DFT results

compound	space group	case	functional	remark	result	experiment
chalcostibite copper antimony disulfide	-	-	MACE-MPA-0 (machine-learned potential)	without LO-TO splitting	ω$_{max}$(Γ) 300 cm^-1	CuSbS2 (orthorhombic chalcostibite, Pnma): highest zone-centre phonon = 332 cm⁻¹ (film, Raman spectroscopy)
β-gallium(II) sulfide	P6$_3$/mmc	ε_[0001] = +1.5%, uniaxial	r²SCAN+D3(BJ)	-	mean phonon thermal conductivity κ$_{ph}$ at a temperature of 300 K 27.59 W/(m K); phonon thermal conductivity κ$_{ph}$ in the plane normal to c at 300 K 40.73 W/(m K); c-axis κ$_{lat}$ at 300 K 1.321 W/(m K); average κ$_L$ at 300 K (isotopically pure) 29.82 W/(m K)	unstrained GaS (P63/mmc): thermal conductivity = 10 W/(m K) (single crystal, in the basal plane, 295 K, steady-state heat flow)